| Crystal | Space group | Theory | Atomic volume [A^3/atom] | expt. |
|---|---|---|---|---|
| Ni2Al2O5 | Pmma | r²SCAN+U | 9.4 | - |
| CuNbCO5 | C2/m | r²SCAN+rVV10 | 12.9 | - |
| silica | Pa-3 | r²SCAN0 | 15.5 | SiO2 (P3221): volume = 12.56 Å³/atom (diffraction) |
| GaGe3N5 | P-6 | r²SCAN | 12.6 | - |
| gamma-copper(I) iodide | - | r²SCAN | 27.3 | volume = 27.74 Å³/atom (diffraction) |
| Ir3BSb | C2 | r²SCAN+rVV10 | 14.7 | - |
| CuHgPo2 | R-3m | r²SCAN+rVV10 | 25.9 | - |
| strontium calcium oxide (Sr3Ca2O5) | C2/m | r²SCAN | 15.8 | - |
| Ge2Si3Se5 | P21 | r²SCAN+rVV10 | 26.1 | - |
| MoMnP | Pnma | r²SCAN | 12.7 | - |
| platinum silver oxide (Pt3AgO) | R-3m | r²SCAN | 14.4 | - |
| BaSr3Pt3Au2 intermetallic | Cmcm | r²SCAN | 27.3 | - |
| lanthanum niobium sulfide (La3NbS5) | C2/m | r²SCAN+rVV10 | 23.8 | - |
| yttrium copper arsenide (Y2Cu3As4) | P21/m | r²SCAN+rVV10 | 17.7 | - |
| gadolinium aluminum garnet | P-3m1 | r²SCAN | 11.4 | - |
| TiMn3Ir4 intermetallic | Cmmm | SCAN | 13.6 | - |
| Si2CO6 | R-3 | r²SCAN | 14.7 | - |
| V2Co3RhGa2 intermetallic | Pn-3m | r²SCAN | 12.3 | - |
| FrHgSb | P63/mmc | r²SCAN+rVV10 | 40.7 | - |
| Ca3SiSe5 | P21 | r²SCAN | 28.7 | - |
| ZnGa2TiO6 | R-3m | r²SCAN | 11.9 | - |
| silicon tetrafluoride | I-43m | r²SCAN+rVV10 | 14.4 | volume = 15.83 Å³/atom (diffraction) |
| BaMnRuH6 | P63mc | r²SCAN | 13.2 | - |
| barium hexaferrite | P63mc | HSE | 10.9 | BaFe12O19 (P63/mmc): volume = 10.75 Å³/atom (diffraction) |